Simulation summary

| Crystal | Space group | Case | Theory | Remark | Result | expt. |
|---|---|---|---|---|---|---|
| scheelite-type scandium vanadate | I4<sub>1</sub>/a, No. 88 | - | r2SCAN | - | direction-averaged optical dielectric constant 5.529; directionally averaged long-wavelength refractive index 2.351; double refraction (n<sub>e</sub> − n<sub>o</sub>) -0.165 | - |
| TaFeCoSi | F-43m | - | TM | - | electronic DOS in a window of about ±0.4 eV centered on the Fermi energy 0.263 states/eV per atom; near-E<sub>F</sub> spin polarization 91.26 %; largest on-site spin moment 1.122 Bohr magnetons | - |
| mercury telluride | P3<sub>2</sub>21, No. 154 | -2% (11-20) biaxial strain | PBEsol | - | strain energy 4.609 meV atom⁻¹; mean in-plane stress σ<sub>∥</sub> (positive = tensile) -1.264 GPa | - |
| LaThN2I | P21/m | at 1 GPa | MACE-MPA-0 (machine-learned potential) | without LO-TO splitting | highest optical phonon frequency at Γ 558 cm^-1 | - |
| Ba<sub>2</sub>ZnO<sub>3</sub> | C2/c, No. 15 | - | r2SCAN | - | cell parameter a 5.849 Å; b-axis length 11.37 Å; c lattice constant 12.58 Å; theoretical density 6.167 g/cm^3; mean NN distance 2.209 Å; conventional unit cell angle β 93.30 deg | a = 5.833, b = 11.376, c = 12.585 Å (cell quoted from Z. Anorg. Allg. Chem. 612, on the paper's own axes) |
| Sr<sub>2</sub>NiO<sub>2</sub>F<sub>2</sub> | I4/mmm, No. 139 | - | MS-B86bl | - | electronic DOS in a window of about ±0.2 eV centered on the Fermi energy 0.279 states/eV per atom; near-E<sub>F</sub> spin polarization -65.05 %; largest on-site spin moment 0.898 Bohr magnetons | - |
| rock-salt InSe | Fm-3m | +1% uniaxial strain along [001] | LDA | - | electronic DOS in a window of about ±0.2 eV centered on the Fermi energy 0.495 states/eV per atom; Fermi velocity averaged over the Fermi surface 8.516 10⁵ m/s; strain energy 0.578 meV atom⁻¹; axial stress under uniaxial loading (tensile positive) 0.648 GPa | - |
| KScS<sub>2</sub> | R-3m, No. 166 | - | HSE06 | - | calculated minimum direct band gap 3.727 eV | - |
| SnGe | F-43m | - | LDA | - | mean atomic volume 27.3 Å³/atom | - |
| LiZrRuAs | F-43m, No. 216 | - | PBEsol | - | hole eff. mass (directional harmonic avg.) 0.639 m_0; G<sub>VRH</sub> 65.06 GPa; VRH Young's modulus 171.3 GPa; second-order elastic constant C<sub>11</sub> 211.5 GPa; second-order elastic constant C<sub>12</sub> 127.8 GPa | - |
| Cs3Rb3H3BrCl2 | Cm | - | AM05 | - | formation enthalpy -1.19 eV per atom | - |
| Ta<sub>3</sub>Te<sub>4</sub> | P6<sub>3</sub>/m, No. 176 | - | r²SCAN+SOC | - | formation enthalpy -0.33 eV per atom | - |
| Hf<sub>2</sub>ZrS<sub>6</sub> | Cm, No. 8 | ε = +2% along [100], all other strain components zero | r2SCAN | - | strain energy 3.728 meV atom⁻¹; axial stress under uniaxial loading (tensile positive) 2.586 GPa | - |
| Ga<sub>6</sub>As<sub>5</sub>Sb | P-4m2, No. 115 | at the lattice parameters of Al<sub>6</sub>As<sub>5</sub>Sb | r2SCAN | - | mean NN distance 2.485 Å; mean Ga-site bond distance (CN = 4) 2.495 Å | - |
| Mg2HgZnS4 | R3m | - | vdW-DF2 | - | effective mass of electrons 0.17 m_0 | - |
| lithium tantalate | C2/m, No. 12 | - | r²SCAN+D3(BJ)-ATM | without LO-TO splitting | highest optical phonon frequency at Γ 906 cm^-1 | - |